Ag1 Cu3 (#65) | HSE | lowest zone-center optical phonon frequency (negative if imaginary): 70.80 cm^-1
Ir3 W1 (#221) | r²SCAN | lowest zone-center optical phonon frequency (negative if imaginary): 103.4 cm^-1
Ca1 P1 Pt3 (#99) | HSE | lowest zone-center optical phonon frequency (negative if imaginary): 80.18 cm^-1
Y2MnFe3Al4C2 (Fmmm) | MACE-MPA-0 (machine-learned potential) | lowest zone-center optical phonon frequency (negative if imaginary): 69.56 cm^-1
Mg1 Pb4 Se4 Te1 (#44), cell parameters taken from Hg$_4$MgSe$_4$Te | r²SCAN | lowest zone-center optical phonon frequency (negative if imaginary): -78.54 cm^-1
Pb2 S4 Si1 (#40) | GGA-PBEsol | lowest zone-center optical phonon frequency (negative if imaginary): 26.95 cm^-1 | mean electronic dielectric constant ε$_∞$: 9.158 | direction-averaged n(0): 3.026
Al1 O4 Sc1 Zn1 (#160), -1.2% strain applied along the [0001] axis | GGA-PBEsol | lowest zone-center optical phonon frequency (negative if imaginary): 109.1 cm^-1 | average κ$_L$ at 300 K: 16.40 W/m·K | phonon thermal conductivity κ$_{ph}$ in the plane normal to c at 300 K: 19.29 W/m·K | c-axis lattice thermal conductivity at 300 K: 10.62 W/m·K | average κ$_L$ at 300 K (isotopically pure): 16.69 W/m·K
Al2 Ga3 P2 Sb3 (#160) | GGA-PBEsol | lowest zone-center optical phonon frequency (negative if imaginary): 34.66 cm^-1
VNi2Zn (P4/mmm) | PET-OMat-S (machine-learned potential) | lowest zone-center optical phonon frequency (negative if imaginary): 145.4 cm^-1
Cu2 S4 Sn1 Zn1 (#82), biaxially strained by +2.4% in the (001) plane | r²SCAN | lowest zone-center optical phonon frequency (negative if imaginary): 75.32 cm^-1 | average κ$_L$ at 300 K: 7.107 W/m·K | phonon thermal conductivity κ$_{ph}$ in the plane normal to c at 300 K: 7.113 W/m·K | c-axis lattice thermal conductivity at 300 K: 7.095 W/m·K | average κ$_L$ at 300 K (isotopically pure): 7.157 W/m·K; vs experiment: unstrained Cu2 S4 Sn1 Zn1 (I-4): thermal conductivity = 5.1 W/(m K) (single crystal, 295 K, 3-omega method), thermal conductivity = 4.72 W/(m K) (300 K)
As1 Au1 Ba2 (#225) | optB88-vdW | lowest zone-center optical phonon frequency (negative if imaginary): 59.68 cm^-1
As1 Ca2 Mg1 N1 (#123) | r²SCAN | lowest zone-center optical phonon frequency (negative if imaginary): 39.00 cm^-1
Ba3 O2 P2 Se6 (#164), biaxially strained by +1.5% in the (0001) plane | GGA-PBEsol | lowest zone-center optical phonon frequency (negative if imaginary): -40.74 cm^-1
As2 Ti6 Zn1 (#189) | PET-OMat-S (machine-learned potential) | lowest zone-center optical phonon frequency (negative if imaginary): 113.1 cm^-1
V2MoCr (Fm-3m) | MACE-MPA-0 (machine-learned potential) | lowest zone-center optical phonon frequency (negative if imaginary): 244.6 cm^-1
Br2 Cl1 Rb3 (#164), cell parameters taken from Cs$_3$ClBr$_2$ | MACE-MPA-0 (machine-learned potential) | lowest zone-center optical phonon frequency (negative if imaginary): 28.76 cm^-1
Co2 In3 Mn1 (#65) | HSE (remark: doubtful: the cell isn't fully relaxed) | lowest zone-center optical phonon frequency (negative if imaginary): 60.53 cm^-1
LuZrTi2P2 (I4mm), +1.5% biaxial strain in the (001) plane, other dimensions held | MACE-MPA-0 (machine-learned potential) | lowest zone-center optical phonon frequency (negative if imaginary): 107.8 cm^-1
Ga9 Mo2 Ti1 (#69), cell parameters taken from TiMo$_2$Al$_9$ | r²SCAN | lowest zone-center optical phonon frequency (negative if imaginary): 49.42 cm^-1
TaNb5 (Cmmm) | PET-OMat-S (machine-learned potential) | lowest zone-center optical phonon frequency (negative if imaginary): 108.1 cm^-1
Li4 N2 Sr1 (#141) | GGA-PBEsol | lowest zone-center optical phonon frequency (negative if imaginary): 74.33 cm^-1
C1 Mn3 Zn1 (#221), biaxially strained by -2.4% in the (110) plane | GGA-PBEsol | lowest zone-center optical phonon frequency (negative if imaginary): 168.5 cm^-1
LaLuCu2O2S2 (P4mm) | GGA-PBEsol | lowest zone-center optical phonon frequency (negative if imaginary): 52.53 cm^-1 | mean electronic dielectric constant ε$_∞$: 7.804 | direction-averaged n(0): 2.794
Ir4 Pd1 Pt3 (#139) | r²SCAN | lowest zone-center optical phonon frequency (negative if imaginary): 72.19 cm^-1
Ag1 Al1 O2 (#33), +4.5% strain applied along the [001] axis | GGA-PBEsol | lowest zone-center optical phonon frequency (negative if imaginary): 48.36 cm^-1
RbKBaSrI6 (R3) | r²SCAN | lowest zone-center optical phonon frequency (negative if imaginary): 28.31 cm^-1 | mean electronic dielectric constant ε$_∞$: 2.885 | direction-averaged n(0): 1.698 | n$_e$ − n$_o$: -0.004
Ag1 Al1 Sc1 Zn1 (#216), biaxially strained by +1% in the (001) plane | GGA-PBEsol | lowest zone-center optical phonon frequency (negative if imaginary): 119.9 cm^-1
Cu2 Mn1 Se2 Si1 Te2 (#42) | r²SCAN | lowest zone-center optical phonon frequency (negative if imaginary): 48.54 cm^-1
I6 Li1 Na1 Zn2 (#8) | GGA-PBEsol | lowest zone-center optical phonon frequency (negative if imaginary): 19.05 cm^-1 | mean electronic dielectric constant ε$_∞$: 4.326 | direction-averaged n(0): 2.080
CaCo2O6 (P-31m) | r²SCAN | lowest zone-center optical phonon frequency (negative if imaginary): -302.2 cm^-1
full-Heusler MnFe$_2$Si | HSE (remark: doubtful) | lowest zone-center optical phonon frequency (negative if imaginary): -328.8 cm^-1
Al2 Co3 (#166) | MACE-MPA-0 (machine-learned potential) | lowest zone-center optical phonon frequency (negative if imaginary): 95.56 cm^-1